Computed values

At the DFT (r2SCAN) level, Sr₂BiRhO₆ (space group P2₁/c, No. 14) shows an average volume per atom of 13.5 Å3/atom.

According to hybrid DFT (HSE06), NaBiHf₂O₆ (space group Amm2, No. 38) has an average volume per atom of 13.7 Å3/atom.

According to DFT (r2SCAN), Fe₂As (space group Pnma, No. 62) has a net spin moment of 0.00 Bohr magnetons per atom.

According to HSEsol, BaMg₂CdTe₄ (space group I4̄2m, No. 121) has a calculated minimum direct energy gap of 1.70 eV, a ρ_calc of 5.06 g/cm3 and an energy relative to the most stable decomposition products of 107 meV per atom.

As measured, In (I4/mmm) has a band gap of 0 eV (a metal, no gap). At the DFT (r2SCAN) level, In (space group I4/mmm, No. 139) shows a calculated bandgap of 0.00 eV.

At the LAK level, CsKP3 (space group Fmmm) shows an average volume per atom of 31.5 Å3/atom.

At the DD-r²SCANH with spin-orbit coupling level, RbCdCl₃ (space group P4/mmm, No. 123) shows a bandgap difference (lowest direct − fundamental, DD-r2SCANH) of 0.55 eV.

According to r²SCAN+U, RbMnO(TeO3) (space group C2/m) has a net spin moment of 0.00 Bohr magnetons per atom.

Measurements on NiMoO4 (C2/m) find a smallest direct gap of 2.99 eV (single crystal, 295 K, optical absorption). According to r²SCAN+U, NiMoO4 (space group C2/m) has a calculated minimum direct energy gap of 3.64 eV.

According to r²SCAN+rVV10, U2BiSb (space group R-3m) (remark: the magnetic order is undecided) has a net spin moment of 0.00 Bohr magnetons per atom.

According to DFT (r2SCAN), Co13Ge3 (space group Pm-3m) has a maximum local magnetic moment of 2.15 Bohr magnetons, a net magnetization of 1.40 T, a magnitude of the spin polarization at the Fermi level of 49 % and an energy advantage of parallel spin alignment over the best alternative arrangement of 43 meV per magnetic atom.

At the rev-vdW-DF2 level, NaPO₂F₂ (space group P4̄2₁m, No. 113) shows a net spin moment of 0.00 Bohr magnetons per atom.

According to r²SCANh, La₂TiO₄S (space group P4/nmm, No. 129) has a heat of formation of -3.44 eV/atom.

At the r²SCAN+rVV10 level, Sr₃Bi₂Te₃ (space group Pmn2₁, No. 31) shows a net spin moment of 0.00 Bohr magnetons per atom.

According to DFT (r2SCAN), BaIn₂ (space group P6/mmm, No. 191) has a bulk modulus K of 33 GPa.

At the r²SCAN+rVV10 level, Be₇SiB₂C₂ (space group P4̄m2, No. 115) shows a heat of formation of -0.12 eV/atom.

Experiment gives CaIrO3 (Cmcm) a volume of 11.34 Å³/atom (diffraction). According to r²SCAN+rVV10, perovskite CaIrO₃ has an average volume per atom of 11.3 Å3/atom.

According to r²SCAN+rVV10, Na₂BeGe₃ (space group Pmm2, No. 25) has a ρ_calc of 3.58 g/cm3, an energy relative to the most stable decomposition products of 57 meV per atom, a cohesion energy of 3.13 eV/atom and a N(EF) of 0.22 per eV per atom.

At the DFT (r2SCAN) level, cubic Laves phase ZrIr₂ shows a ρ_calc of 15.69 g/cm3, an energy relative to the most stable decomposition products of 114 meV per atom, a cohesion energy of 7.39 eV/atom and a N(EF) of 0.88 per eV per atom.

According to DFT (r2SCAN), Al2CO (space group Pna21) has a heat of formation of -1.43 eV/atom.

According to r²SCAN+rVV10, Tl2Hg3Se4 (space group C2/c) has a heat of formation of -0.33 eV/atom.

According to DFT (r2SCAN), Mg₂NiRu₃Sn₂ (space group R3m, No. 160) has an average volume per atom of 15.2 Å3/atom.

At the DFT (r2SCAN) level, CuMnSbO₆ (space group C2/m, No. 12) shows a ρ_calc of 6.09 g/cm3, an energy relative to the most stable decomposition products of 49 meV per atom and a cohesion energy of 4.35 eV/atom.

At the HSEsol level, RbSnCl₃ (space group R3c, No. 161) shows an average volume per atom of 33.1 Å3/atom.

According to DFT (r2SCAN), Cs₃LiCd₂Sn₂ (space group C2/m, No. 12) has a net spin moment of 0.00 Bohr magnetons per atom.

According to DFT (PBE), Na₄(N₃)I₃ (space group R3̄m, No. 166) has a net spin moment of 0.00 Bohr magnetons per atom.

At the r²SCAN+U level, Ca₄CoO₅ (space group C2/m, No. 12) shows a ρ_calc of 3.86 g/cm3 and an energy relative to the most stable decomposition products of 41 meV per atom.

Experimentally, Ag3SI (β, Pm-3m) has an optical gap of 1.11 eV (298 K, annealed, photoacoustic spectroscopy). At the DFT (PBE) level, γ-Ag₃SI shows a calculated bandgap of 0.51 eV.

At the DFT (r2SCAN) level, CeRu2B2C (space group I4/mmm) shows a ρ_calc of 8.29 g/cm3, an energy relative to the most stable decomposition products of 107 meV per atom, a cohesion energy of 6.49 eV/atom and a N(EF) of 0.78 per eV per atom.

According to r²SCAN+D4, N3S4Br (space group P21/m) has a heat of formation of 0.39 eV/atom.

According to hybrid DFT (HSE06), Ba₆Ho₃AlO₁₂ (space group P2/c, No. 13) has a heat of formation of -3.03 eV/atom.

At the r²SCAN+rVV10 level, Cs₃AuPbGe₃ (space group P2₁/m, No. 11) shows a bulk modulus K of 19 GPa.